Comparing methods with experiment: formation energy

### alpha-NbO2 (I41/a)
| source | value | notes |
|---|---|---|
| PBEsol | -2.615 eV/atom | calculated |
| LDA | -2.896 eV/atom | calculated |
| PBE | -2.536 eV/atom | calculated |
| lab | -795 kJ/mol, or -2.747 eV/atom | formation enthalpy, 298 K |
| lab | -387.8 kcal/mol for Nb2O4, or -2.803 eV/atom | formation enthalpy, 298 K |

### Ce2MnN3 (Immm)
| source | value | notes |
|---|---|---|
| r2SCAN+rVV10 | -1.546 eV/atom | calculated |
| r2SCAN | -1.484 eV/atom | calculated |
| PBEsol | -1.362 eV/atom | calculated |
| lab | -928 kJ/mol, or -1.603 eV/atom | formation enthalpy, oxide-melt drop solution calorimetry |

### α-CrF4 (P42/mnm)
| source | value | notes |
|---|---|---|
| r2SCAN+rVV10 | -2.724 eV/atom | calculated |
| r2SCAN+U+rVV10 | -2.594 eV/atom | calculated |
| r2SCAN | -2.697 eV/atom | calculated |
| lab | -1203 kJ/mol, or -2.493 eV per atom | formation enthalpy, give or take 0.027, at 298 K, from gas-phase and heterogeneous equilibria |

### rock-salt YBi
| source | value | notes |
|---|---|---|
| r2SCAN | -1.132 eV/atom | calculated |
| PBE | -0.923 eV/atom | calculated |
| r2SCAN+rVV10 | -1.141 eV/atom | calculated |
| lab | -44 kcal/mol, or -0.954 eV/atom | formation enthalpy, NaCl type |

### DyTl3 (Pm-3m)
| source | value | notes |
|---|---|---|
| r2SCAN | -0.299 eV/atom | calculated |
| lab | -32.6 kcal/mol, or -0.3534 eV/atom | formation enthalpy, AuCu3 type, 298 K, DTA |

### VF5 (Pnma)
| source | value | notes |
|---|---|---|
| r2SCAN+rVV10 | -2.949 eV/atom | calculated |
| lab | -1481 kJ/mol, or -2.558 eV/atom | formation enthalpy, orthorhombic |

### Pt3Al (P4/mbm)
| source | value | notes |
|---|---|---|
| r2SCAN | -0.737 eV/atom | calculated |
| TM | -0.676 eV/atom | calculated |
| PBEsol | -0.717 eV/atom | calculated |
| lab | -280 kJ/mol, or -0.7255 eV/atom | formation enthalpy, quoted from the de Boer 1988 and Pretorius 1991 compilations |

### GdC2 (I4/mmm)
| source | value | notes |
|---|---|---|
| PBE0 | -0.175 eV/atom | calculated |
| r2SCAN | -0.309 eV/atom | calculated |
| r2SCAN+rVV10 | -0.331 eV/atom | calculated |
| lab | -25 kcal/mol, or -0.361 eV/atom | formation enthalpy, 298 K |
| lab | -101.2 kJ/mol, or -0.3496 eV/atom | formation enthalpy, 298 K, solid-state galvanic cell |

### Be2C (Fm-3m)
| source | value | notes |
|---|---|---|
| LDA | -0.301 eV/atom | calculated |
| PBE0 | -0.292 eV/atom | calculated |
| HSE06 | -0.296 eV/atom | calculated |
| lab | -28 kcal/mol, or -0.405 eV/atom | formation enthalpy, cubic |

### OsSe2 (Pa-3)
| source | value | notes |
|---|---|---|
| PBE | -0.17 eV/atom | calculated |
| HSE06 | -0.352 eV/atom | calculated |
| PBEsol | -0.248 eV/atom | calculated |
| lab | -120.1 kJ/mol, or -0.4149 eV/atom | formation enthalpy, cubic, 298 K |
| lab | -28.7 kcal/mol, or -0.415 eV/atom | formation enthalpy, 298 K |

### Tl5Se2I (I4/mcm)
| source | value | notes |
|---|---|---|
| HSE06+D3 | -0.455 eV/atom | calculated |
| PBE | -0.452 eV/atom | calculated |
| r2SCAN+rVV10 | -0.513 eV/atom | calculated |
| lab | -345.3 kJ/mol, or -0.4473 eV/atom | formation enthalpy, 298 K, EMF |

### chalcopyrite CdGeAs2
| source | value | notes |
|---|---|---|
| PBE | -0.099 eV/atom | calculated |
| PBEsol | -0.055 eV/atom | calculated |
| HSE06 | -0.145 eV/atom | calculated |
| lab | -64.8 kJ/mol, or -0.168 eV/atom | formation enthalpy |